{"compound": "BBr3", "space_group": "P63/m", "system": "at 8 GPa", "method": "rev-vdW-DF2", "isotropic shear modulus μ (Hill approximation) [GPa]": 24.20, "Young's modulus (Voigt–Reuss–Hill average) [GPa]": 62.43, "elastic stiffness coefficient c11 [GPa]": 100.0, "elastic stiffness coefficient c12 [GPa]": 31.31, "elastic stiffness coefficient c13 [GPa]": 27.32}
{"compound": "layered perovskite K2SrTa2O7", "system": "-1% uniaxial strain along [110]", "method": "r2SCAN+SOC", "calculated direct band gap [eV]": 3.032}
{"compound": "trigonal Zr3S3Se2Te", "space_group": "P3m1", "system": "+1.6% biaxial strain in the (0001) plane, other dimensions held", "method": "rev-vdW-DF2", "density of states within about 0.2 eV of the Fermi energy [states/eV per atom]": 0.214, "E(ε) − E(0) [meV per atom]": 4.977, "mean in-plane stress σ_∥ (positive = tensile) [GPa]": 1.966}
{"compound": "cubic SrTiO3", "space_group": "Pm-3m", "system": "-1.2% biaxial strain in the (111) plane", "method": "PBEsol+U", "mean electronic dielectric constant ε_∞": 5.789, "n_∞ (orientational average)": 2.406, "optical birefringence (extraordinary minus ordinary)": 0.015, "measured": "unstrained SrTiO3 (Pm-3m): refractive index = 2.3853 (at 640 nm); unstrained SrTiO3 (cubic perovskite, Pm-3m): electronic permittivity = 5.1 (single crystal, ellipsometry); unstrained SrTiO3 (phase not stated): size of the birefringence = 0.0024 (single crystal, fully 18O-substituted, approximate low-temperature maximum, under 1.40 kV/cm along [110], rotating analyzer)"}